Computed values

We ran LDA on Hf₅Si₃ (P6₃/mcm, no. 193) (compare: mixture) and found that its volume in the local-density approximation is 17.56 Å^3/atom and its LDA formation energy is -0.804 eV atom⁻¹. In the lab, it shows a formation enthalpy of -133.5 kcal/mol, or -0.7236 eV/atom (298 K).
We ran LDA on Zr₄CN₃ (R-3m, no. 166) (compare: mixture) and found that its volume in the local-density approximation is 11.82 Å^3/atom and its LDA formation energy is -1.857 eV atom⁻¹.
When BaMg6Ge2 (P4/mmm) (compare: mixture) is calculated with LDA, the volume in the local-density approximation is 22.62 Å^3/atom and the LDA formation energy is -0.291 eV atom⁻¹.
We ran LDA on AlZn₂Sr₂ (Immm, no. 71) (compare: elements) and found that its volume in the local-density approximation is 24.32 Å^3/atom and its LDA formation energy is -0.245 eV atom⁻¹.
When AlLuO₃ (Pnma, no. 62) (compare: mixture) is calculated with LDA, the volume in the local-density approximation is 9.60 Å^3/atom and the LDA formation energy is -3.700 eV atom⁻¹.
When PoO2 (Fm-3m) (compare: elements) is calculated with LDA, the volume in the local-density approximation is 13.16 Å^3/atom and the LDA formation energy is -1.326 eV atom⁻¹. Experiment gives PoO2 (Fm-3m) a volume of 15.33 Å³/atom (diffraction) and a formation enthalpy of -60 kcal/mol (298 K).
We ran LDA on Ti7AgAl24 (P4/mmm) (compare: mixture) and found that its volume in the local-density approximation is 15.23 Å^3/atom and its LDA formation energy is -0.354 eV atom⁻¹.
We ran LDA on Sr₁₆Ge₇O₃₂C (P1, no. 1) (compare: mixture) and found that its volume in the local-density approximation is 13.83 Å^3/atom and its LDA formation energy is -2.815 eV atom⁻¹.
When Fe₄Bi₂O₉ (Pbam, no. 55) (compare: mixture) is calculated with LDA, the volume in the local-density approximation is 12.54 Å^3/atom, the LDA formation energy is -1.406 eV atom⁻¹ and the maximum atomic moment m_max within the LDA is 3.16 μB. Measurements on it find a volume of 13.43 Å³/atom (diffraction).
We ran LDA on Ni₅Y₂Si₃ (Ibam, no. 72) (compare: elements) and found that its volume in the local-density approximation is 13.98 Å^3/atom, its LDA formation energy is -0.786 eV atom⁻¹ and its maximum atomic moment m_max within the LDA is 0.00 μB.
When Zr4GaN2 (Cmcm) (compare: mixture) is calculated with LDA, the volume in the local-density approximation is 14.95 Å^3/atom and the LDA formation energy is -1.485 eV atom⁻¹.
We ran LDA on TaHf₄N₄ (I4/m, no. 87) (compare: mixture) and found that its volume in the local-density approximation is 12.03 Å^3/atom and its LDA formation energy is -1.837 eV atom⁻¹.
When Nb4CoSi (P4/mcc) (compare: mixture) is calculated with LDA, the volume in the local-density approximation is 15.28 Å^3/atom and the LDA formation energy is -0.391 eV atom⁻¹.
We ran LDA on NbTi₂Ge₂ (P4/mbm, no. 127) (compare: mixture) and found that its volume in the local-density approximation is 15.38 Å^3/atom and its LDA formation energy is -0.704 eV atom⁻¹.
When BiAuCa (F-43m, no. 216) (compare: mixture) is calculated with LDA, the volume in the local-density approximation is 25.77 Å^3/atom and the LDA formation energy is -0.794 eV atom⁻¹. In experiments on it, the volume is 26.80 Å³/atom (diffraction).